PBEsol predicts that rhombohedral MgGeN₂ [R-3m, rhombohedral] has a cell volume per atom of 9.5 Å³ per atom.
PBEsol predicts that orthorhombic Ba₂ZnO₃ [Immm, orthorhombic] has a formation energy of -1.96 eV per atom.
PBEsol gives tetragonal RbKZnO₂ [I4mm, tetragonal] a C13 of 23.50 GPa, a C33 of 80.53 GPa, a C44 of 9.16 GPa, a ν_VRH of 0.311, a speed of sound (longitudinal, polycrystalline) of 3.724 km/s and a polycrystalline transverse sound velocity of 1.951 km/s.
HSE06+BSE predicts that tetragonal SrWO₄ [I4₁/a, tetragonal] (using the BaWO₄ cell parameters) has an exciton binding energy (lowest direct state) of 2.144 eV, an energy of the lowest optically active exciton of 4.387 eV and a refractive index at λ = 589 nm from the Bethe–Salpeter equation of 1.883. Measurements on unstrained SrWO4 (scheelite, I41/a) find a refractive index of 1.9157 (single crystal, at 435.8 nm, along c, minimum deviation prism).
optB88-vdW predicts that Cr2Ge2STe3 [R3m] has a D(E) averaged from about 0.2 eV below to about 0.2 eV above E_F of 0.315 states/eV per atom, a spin polarization around the Fermi energy of 99.52 % and a maximum site-projected spin moment of 3.654 Bohr magnetons.
PBEsol gives tetragonal Rb₂ZnO₂ [I4/mmm, tetragonal] a harmonic mean of the directional hole effective masses of 2.072 m_0, a VRH shear modulus G of 12.68 GPa, an E_VRH of 33.18 GPa, a C11 of 38.25 GPa and a C12 of 17.73 GPa.
vdW-DF-C09 gives trigonal Cs₂PbF₆ [P-3m1, trigonal] a cell volume per atom of 18.3 Å³ per atom.
r2SCAN-L gives rhombohedral ordered Si₀.₅Ge₀.₂₅Sn₀.₂₅ [R3m, rhombohedral] (ε_biax = +1.6% in the (0001) plane) a cell volume per atom of 24.7 Å³ per atom.
PET-OMat-S+D3(BJ) (machine-learned potential) gives orthorhombic Cd₆S₅Se [C222, orthorhombic] a VRH shear modulus G of 16.51 GPa, an E_VRH of 45.18 GPa, a ν_VRH of 0.369, a speed of sound (longitudinal, polycrystalline) of 4.020 km/s, a polycrystalline transverse sound velocity of 1.833 km/s and a Debye temperature (elastic) of 208.3 K.
PET-MAD-S 1.6 (machine-learned potential) gives Pb4CdTe2Se3 [Cm] a formation energy of -0.59 eV per atom.
SevenNet-l3i5+D3(BJ) (machine-learned potential) predicts that rhombohedral BeCdHg₃S₅ [R3m, rhombohedral] has a C44 of 10.74 GPa, a ν_VRH of 0.426, a speed of sound (longitudinal, polycrystalline) of 3.425 km/s, a polycrystalline transverse sound velocity of 1.230 km/s and a Debye temperature (elastic) of 145.7 K.
PBEsol predicts that monoclinic Cs₂CaCd₂Se₄ [C2/m, monoclinic] (-3% equibiaxial strain in (010), other strain components zero) has a lowest zone-center optical phonon frequency (negative if imaginary) of 50.14 cm^-1, an average electronic part of the relative permittivity of 5.655 and a long-wavelength index of refraction (isotropic average) of 2.378.
HISS+SOC gives orthorhombic Ba₃SiO [Imma, orthorhombic] a theoretical band gap E_g of 0.41 eV. In experiments on Ba3SiO (orthorhombic inverse perovskite, Pnma), the band gap is 0.62 eV (ceramic, 300 K, diffuse reflectance).
optB88-vdW predicts that Ga2TeSe [P4mm] has a Debye temperature (elastic) of 194.6 K.
PBEsol gives tetragonal Rh₃CuAl₂ [P4/mmm, tetragonal] a formation energy of -0.72 eV per atom.
r²SCAN gives tetragonal WZnAl₂ [I-4m2, tetragonal] (ε_biax = +2% in the (001) plane) a unit-cell parameter a of 3.777 Å, a unit cell dimension c of 8.375 Å, a crystallographic density D_x of 8.428 g/cm3, an average nearest-neighbor distance of 2.671 Å, a minimum first-shell coordination distance d_min of W of 2.671 Å and a d_max from W to its first coordination shell of 2.820 Å.
r²SCAN predicts that tetragonal ZnGa₂GeN₄ [I-42m, tetragonal] has a unit-cell parameter a of 4.531 Å, a unit cell dimension c of 8.880 Å, a crystallographic density D_x of 6.075 g/cm3, an average nearest-neighbor distance of 1.909 Å, a minimum first-shell coordination distance d_min of N of 1.867 Å and a d_max from N to its first coordination shell of 2.035 Å.
rSCAN gives trigonal Ba₂Zn₃ [P-3m1, trigonal] (remark: doubtful: it includes the strain energy of another functional's geometry) a formation energy of -0.17 eV per atom.
PBEsol predicts that NaLi2ScP2 [P-3m1] (remark: doubtful: the gap is so narrow that the bands may be inverted) has a harmonic mean of the directional hole effective masses of 0.315 m_0.
GW (G₀W₀@HSE06) gives Cu2Ga2SO3 [Cm] a theoretical minimum direct band gap of 2.241 eV.
PBEsol predicts that orthorhombic Mo₃Ru₂Cu₃ [Amm2, orthorhombic] has a theoretical band gap E_g of 0.00 eV.
HSE06+D3 gives tetradymite-type Te₂Bi₂Se a cell volume per atom of 32.6 Å³ per atom.
r²SCAN gives monoclinic MgZn₂AsClI₂ [Pm, monoclinic] a formation energy of -0.94 eV per atom.
PBEsol predicts that trigonal Hg₃SSe₂ [P3m1, trigonal] (P = 8 GPa) (remark: without LO-TO splitting) has a top zone-centre optical mode of 312 cm^-1.
PET-OMAD-S (machine-learned potential) gives La2LiZnSi2 [P-6m2] (remark: without LO-TO splitting) a top zone-centre optical mode of 436 cm^-1.
rigid-ion Morse (force field) predicts that hexagonal Gd2O3 [P-3m1] (-3.6% biaxial strain in the (10-10) plane) has a lowest zone-center optical phonon frequency (negative if imaginary) of 86.96 cm^-1.
PET-MAD-S 1.6 (machine-learned potential) gives monoclinic MgZnSeTe [Cc, monoclinic] a cell volume per atom of 27.6 Å³ per atom.
HISS predicts that orthorhombic SrCaPt₂Ge₂Si₄ [Amm2, orthorhombic] has a theoretical band gap E_g of 0.00 eV.
PBEsol predicts that trigonal TiMoSiC₃ [P3m1, trigonal] has an incompressibility of 201 GPa.
SOGGA11 gives rhombohedral RbCeS₂ [R-3m, rhombohedral] a maximum site-projected spin moment of 0.959 Bohr magnetons.
HISS gives orthorhombic FePb₂ [Fmmm, orthorhombic] a theoretical band gap E_g of 0.00 eV.
PET-OMAD-S (machine-learned potential) predicts that hexagonal ordered W₀.₅Mo₀.₅Si [P-6m2, hexagonal] has a formation energy of -0.25 eV per atom.